compound; space group; case; method; remark; result; observed
iron cobalt boride (FeCoB₂); Imma; -; GGA-PBEsol; -; net spin moment 0.32 Bohr magnetons per atom; -
HfSi₅N₈; I4̄; -; GFN1-xTB (tight binding); doubtful: the cell is unstable against strain in DFT; "elastic constant C44 80.96 GPa; ν_VRH 0.343; polycrystalline longitudinal sound velocity 7.739 km s⁻¹; S-wave velocity of the polycrystalline material 3.782 km s⁻¹; θD from elastic constants 568.1 K"; -
In2AsSb; P-4m2; -2.25% biaxial strain in the (100) plane, other dimensions held; GGA-PBE; -; "strain energy 10.98 meV/atom; average in-plane stress (σxx + σyy)/2 (tensile > 0) -2.493 GPa"; -
3R-TaS₂; -; pressure: 2 GPa; r2SCAN+D3(BJ); -; "length of lattice vector a 3.301 angstrom; lattice parameter c 17.80 angstrom; calculated density 7.268 g cm⁻³; mean nearest-neighbor separation 2.458 angstrom; distance from tantalum to the closest atom in its first coordination shell 2.457 angstrom; largest Ta–ligand distance in the first coordination shell 2.461 angstrom"; "TaS2 (3-layer polytype, R3m) at ambient pressure: a = 3.32, c = 17.94 Å (powder X-ray diffraction); TaS2 (hexagonal, P63/mmc) at ambient pressure: density 6.86 g/cm³"
cobalt nickel germanide (Co₄NiGe₁₀); I4/mmm; -; GGA-PBEsol; -; "calculated density 7.727 g cm⁻³; mean nearest-neighbor separation 2.414 angstrom; length of lattice vector a 3.960 angstrom; lattice parameter c 27.98 angstrom; Ge-site bond length averaged over the 4 nearest neighbours 2.424 angstrom"; -
GeWO₅; Pmma; -; MACE-MPA-0 (machine-learned potential); -; atomic volume 11.4 Å³ per atom; -
SnSi₂CGe₂; Imm2; +1.2% (010) biaxial strain; GGA-PBE; -; calculated E_gap 0.00 eV; -
ordered Ge₁.₅Si₁.₅N₄; C2; -; LDA; -; ΔEf -0.87 eV per atom; -
CuZnSn2O6; R3; at 16 GPa; GGA-PBE; -; "DOS at the Fermi level 0.458 states/eV per atom; near-EF spin polarization -100 %; maximum site-projected spin moment 0.640 Bohr magnetons"; -
intermetallic LaPb₃; Pm3̄m; at the lattice parameters of LaSn₃; AM05; doubtful; "N(E) within ~0.2 eV of EF 0.637 states/eV per atom; mean magnitude of the group velocity on the Fermi surface 5.577 10⁵ m/s"; -
Cd2SeTe; R-3m; -; PET-OMat-S (machine-learned potential); -; atomic volume 26.3 Å³ per atom; -
sodium bismuth niobium oxide (NaBiNb₂O₆); P4mm; -; GGA-PBE; -; "calculated density 6.368 g cm⁻³; mean nearest-neighbor separation 2.126 angstrom; length of lattice vector a 5.767 angstrom; lattice parameter c 4.028 angstrom; Nb-site bond length averaged over the 6 nearest neighbours 2.032 angstrom"; -